Simulation summary

Calculations on Cs<sub>2</sub>GeP<sub>2</sub>O<sub>7</sub> (space group Pba2) (gap: G0W0) with the Bethe-Salpeter equation (on r²SCAN's bands) yield a binding energy of the lowest singlet exciton by the Bethe-Salpeter equation of 1.121 eV, a height of the first bright exciton above the lowest singlet of 280 meV, a separation of the lowest singlet from the first that isn't dark of 280 meV, a total oscillator strength of the first bright exciton of 0.90 per nm³, a best-polarised oscillator strength of the first bright exciton of 2.7 per nm³ and a height of the lowest singlet exciton above the lowest triplet of 1101.7 meV.
Calculations on L12 Ir<sub>3</sub>Zr with DFT-PBEsol yield a resistivity at 300 K of a square wire 8 nm wide of 21.1 μΩ cm.
Calculations on FeAs<sub>2</sub>P<sub>2</sub> (space group C222<sub>1</sub>) with DFT-r2SCAN yield a static dielectric constant of 31.
With r²SCAN+rVV10, we obtain for BiRbSe<sub>2</sub> (space group R-3m) a lowest optical vibration of 52 cm⁻¹, a highest vibration at Γ, with the longitudinal shift of 182 cm⁻¹ and a total width of the hyperbolic ranges of 77 cm⁻¹.
With PBEsol, for the best-conducting or the mean polarisation, we obtain for GaPd<sub>2</sub>Li<sub>5</sub> (space group P-4m2) (wavelength: 633, thickness: 10) an energy of the lowest plasmon for the best-conducting or the mean polarisation of 6.62 eV.
With r²SCAN, of the electrons alone, at long wavelengths, we obtain for NbO2(ClO2) (space group P21) a birefringence of 0.353 and a refractive index of 2.150.
With DFT-r2SCAN, we obtain for Cu<sub>2</sub>Ba (space group P-3m1) a density of 4.56 g/cm³ and a cohesive energy of 3.19 eV/atom.
Calculations on La<sub>2</sub>Ge<sub>2</sub>I (space group P6<sub>3</sub>/mmc) with r²SCAN+rVV10 yield a density of 6.37 g/cm³, an energy above competing phases of 121 meV/atom, a cohesive energy of 4.68 eV/atom and a states at Fermi level of 0.32 per eV per atom.
With r²SCAN+U, we obtain for fresnoite-type Na<sub>2</sub>VO<sub>8</sub>P<sub>2</sub> a magnetic moment of 0.0 μB/atom.
Calculations on SrCs<sub>2</sub>Br<sub>4</sub> (space group I4/mmm) with r²SCAN+rVV10 yield a density of 3.61 g/cm³, an energy above competing phases of 46 meV/atom and a cohesive energy of 3.53 eV/atom.
With DFT-r2SCAN, we obtain for BiAgSr (space group P6<sub>3</sub>/mmc) a calculated band gap of 0.0 eV.
Calculations on Hg<sub>2</sub>Br (space group C2/m) with r²SCAN+rVV10 yield a magnetic moment of 0.0 μB/atom.
With vdW-DF-cx, we obtain for Li2PdF4 (space group P-1) a magnetic moment of 0.0 μB/atom.
Calculations on CsZrO<sub>4</sub>B (space group P-62m) with DFT-r2SCAN yield a volume of 15 Å³/atom.
With DFT-r2SCAN, we obtain for ZnGaO<sub>5</sub>As (space group C2/c) a formation energy of -1.6 eV/atom.
With PET-OMat, harmonic (on a structure that the potential relaxed and DFT didn't), we obtain for SnZrTh (space group I4/mmm) a lowest optical phonon at Γ (negative if imaginary) by a learned potential of 58 cm⁻¹, a highest phonon at Γ without the LO shift by a learned potential of 188 cm⁻¹, a lowest phonon among the waves that double the cell (negative if imaginary) by a learned potential of 29 cm⁻¹, a most imaginary phonon (negative, or 0 if there is none) by a learned potential of 0 cm⁻¹, a top of the phonon spectrum by a learned potential of 188 cm⁻¹ and a mean phonon frequency by a learned potential of 109 cm⁻¹.
With DFT-HSE06, we obtain for PtCdF<sub>6</sub> (space group R-3) a calculated band gap of 4.5 eV.
Calculations on GaLuF<sub>6</sub> (space group Fm-3m) with DFT-r2SCAN yield a density of 4.61 g/cm³, an energy above competing phases of 32 meV/atom and a cohesive energy of 5.17 eV/atom.
With r²SCAN+D4, we obtain for RhSe<sub>3</sub> (space group C2/m) a resistivity times mean free path, along the worst axis of 254.9 10⁻¹⁶ Ω m² and a ratio of the highest to the middle plasma frequency of 1.3.
With r²SCAN+rVV10, we obtain for Tl<sub>4</sub>I<sub>3</sub>Br (space group Im-3m) a magnetic moment of 0.0 μB/atom.
With DFT-r2SCAN, we obtain for fluorite-type Sn<sub>2</sub>Pt a resistivity at 300 K of a square wire 8 nm wide in r2SCAN of 23.0 μΩ cm.
Calculations on MoLi<sub>4</sub>O<sub>5</sub> (space group Cc) with DFT-HSE06 yield a calculated band gap of 3.9 eV.
With DFT-HSE06, we obtain for M'-YTaO4 (space group P2/c) a calculated least direct gap of 6.15 eV, a density of 7.54 g/cm³ and an energy above competing phases of -61 meV/atom. In experiments on YTaO4 (C2/c), the optical gap is 5.0 eV (single crystal, absorption edge from Tauc plots of polarized transmittance). In experiments on YTaO4 (M' monoclinic, P2/c), the density is 7.55 g/cm³ (lightly doped phosphor).
With DFT-r2SCAN, we obtain for YPtGe (space group Pnma) a root-mean-square Fermi velocity of 5.57 10⁵ m/s and a ratio of the highest to the lowest plasma frequency of 1.38.
With DFT-r2SCAN, we obtain for Ga<sub>2</sub>LiTe<sub>2</sub>Cl<sub>3</sub> (space group Imm2) a magnetic moment of 0.0 μB/atom.
With r²SCAN+rVV10, we obtain for Na2TeO3 (space group P21/c) an energy above competing phases of -55 meV/atom.
Calculations on La<sub>3</sub>O<sub>6</sub>B (space group Cmc2<sub>1</sub>) with DFT-r2SCAN yield a static dielectric constant of 18.
With DFT-PBEsol, we obtain for ZnAuY (space group Pnma) a volume of 20 Å³/atom.
With DFT-r2SCAN, we obtain for Ga<sub>3</sub>ErCa<sub>2</sub> (space group Cmcm) (remark: 4f levels left out) a calculated band gap of 0.0 eV.
With r²SCAN with the coupling to phonons, we obtain for TiNb8Ga (space group R3m) a Sommerfeld coefficient γ in r2SCAN of 56.56 mJ/(mol K²).
Calculations on BiAgNa<sub>2</sub> (space group P6<sub>3</sub>/mmc) with r²SCAN+rVV10 yield a calculated band gap of 0.0 eV.
Calculations on Li7BaCd (space group P4/mmm) with r²SCAN+rVV10 yield a highest vibration at Γ, without the longitudinal shift of 356 cm⁻¹, a lowest optical vibration of 23 cm⁻¹ and a frequency of Ba in step with its own copies of 55 cm⁻¹.